Computed values

PBEsol run on Ti2Nb2VN5 [I4mm], +1% biaxial strain in the (100) plane finished: calculated band gap = 0.00 eV
PBEsol run on Hf3NiSi4 [Pm], on the lattice of Ti3NiSi4 finished: mean distance to the nearest neighbour = 2.435 Å, mean distance from the Hf site to its first shell of neighbours = 2.682 Å
LDA (VWN) run on MnTe [P63/mmc], +2.25% shear strain between [0001] and [1-100] finished: mean Fermi velocity = 3.004 10⁵ m/s, largest spin moment on one atom = 3.669 μB [experimental value: unstrained MnTe (NiAs type, P63/mmc): ordered moment 5 μB (for Mn)]
rev-vdW-DF2 run on PtPdSe4 [P21/c], +3% uniaxial strain along [010], other dimensions held finished: calculated band gap = 0.19 eV
LDA run on LiInO2 (lithium indate) [P4/nmm], +0.75% biaxial strain in the (001) plane finished: energy relative to the unstrained cell = 0.678 meV/atom, mean in-plane stress, positive in tension = 1.288 GPa
PBEsol run on NbTe [P63/mmc] finished: density = 8.019 g/cm³, mean distance to the nearest neighbour = 2.767 Å, lattice constant a = 4.473 Å, lattice constant c = 5.271 Å, mean distance from the Nb site to its 8 nearest neighbours = 2.833 Å
HSE06@PBE run on K2TaSbO6 [Fm-3m] finished: calculated band gap = 4.11 eV
CHGNet 0.3.0 (machine-learned potential) run on Al6P5As [P3m1], +1% biaxial strain in the (0001) plane finished: volume = 21.4 Å³ per atom
PBE run on MnP-type nickel monosilicide [Pnma], -2% biaxial strain in the (001) plane finished: volume = 12.0 Å³ per atom [experimental value: unstrained NiSi (Pnma): volume 12.10 Å³/atom (diffraction)]
PBEsol run on YScInN3 [Cmcm] finished: calculated band gap = 0.83 eV
r2SCAN+rVV10 run on GaSbTe3 [R3m], on the lattice of InSbTe3 finished: density of states within about 0.2 eV of the Fermi level = 0.240 states/eV per atom
PET-OMat-S (machine-learned potential) run on MnFe2Pd3 [P4/mmm] finished: elastic constant C44 = 86.96 GPa
r²SCAN run on Fe3Co2Ni [P4/mmm] finished: net magnetic moment = 2.23 μB per atom
PBEsol run on YTaS4 [P-4m2] finished: calculated band gap = 0.00 eV
LDA run on CsCl-type ZrCu, +1.5% biaxial strain in the (001) plane, other dimensions held finished: calculated band gap = 0.00 eV
LDA run on CdGe2I6 [P-3m1], +0.75% shear strain between [11-20] and [1-100] finished: calculated band gap = 1.74 eV
PBEsol run on CoCu2Al [P3m1], at 10 GPa finished: lattice constant a = 2.564 Å, lattice constant c = 7.864 Å, density = 7.898 g/cm³, mean distance to the nearest neighbour = 2.430 Å, mean distance from the Cu site to its 12 nearest neighbours = 2.526 Å
r²SCAN run on Na2SrSiS4 [I-4] finished: volume = 24.9 Å³ per atom
PBEsol run on Pb7SeTe6 [C2/m], +0.8% biaxial strain in the (001) plane finished: lattice constant a = 19.87 Å, lattice constant b = 4.558 Å, lattice constant c = 10.99 Å, density = 8.259 g/cm³, mean distance to the nearest neighbour = 3.173 Å, shortest distance from Pb to its first shell of neighbours = 3.102 Å
PET-OMat-S (machine-learned potential) run on Li2TaNbO6 [C2/m], -1.2% uniaxial strain along [100] finished: volume = 12.7 Å³ per atom
r²SCAN run on ZnP4 (zinc tetraphosphide) [P41212] finished: formation energy = -0.15 eV per atom
MACE-MPA-0 (machine-learned potential) run on trirutile Al2TeO6 finished: shear modulus (Hill average) = 116.5 GPa, Young's modulus (Hill average) = 293.8 GPa, elastic constant C11 = 267.3 GPa, elastic constant C12 = 148.9 GPa, elastic constant C13 = 147.7 GPa, elastic constant C33 = 484.2 GPa
rev-vdW-DF2 run on HfGeN2 [P4/mmm] finished: calculated band gap = 0.00 eV
PBEsol run on BaCaTi2O6 [Fm-3m] finished: volume = 12.0 Å³ per atom
vdW-DF-C09 run on Ag2CuSn [P3m1], at 2.5 GPa finished: density of states within about 0.2 eV of the Fermi level = 0.292 states/eV per atom
LDA run on Mg2ZnO3 [I4/mmm], +0.8% uniaxial strain along [100] finished: lowest optical phonon at the zone centre (negative if imaginary) = 167.7 cm⁻¹
WC run on ScAl [Fd-3m] finished: mean Fermi velocity = 2.894 10⁵ m/s
PBE run on Nb2Te3Se, nanosheet, on the lattice of Hf2Te3Se finished: mean distance to the nearest neighbour = 2.724 Å, height between the outermost atoms = 3.706 Å, mean distance from the Nb site to its 6 nearest neighbours = 2.803 Å
PBE run on VO2 (vanadium(IV) oxide) [Pa-3], at 8 GPa finished: calculated band gap = 0.00 eV [experimental value: VO2 (P21/c) at ambient pressure: band gap 0.6 eV (298 K)]
PBE run on WMo4As3P2 [Cm] finished: density of states within about 0.2 eV of the Fermi level = 0.450 states/eV per atom
WC run on zinc-blende aluminium arsenide, -1% biaxial strain in the (001) plane (remark: without LO-TO splitting) finished: highest zone-center phonon frequency = 360 cm⁻¹ [experimental value: unstrained AlAs (zinc blende, F-43m): highest zone-centre phonon 363 cm⁻¹ (Raman)]
r²SCAN run on GeZn3O4 [P4/mmm] finished: volume = 10.7 Å³ per atom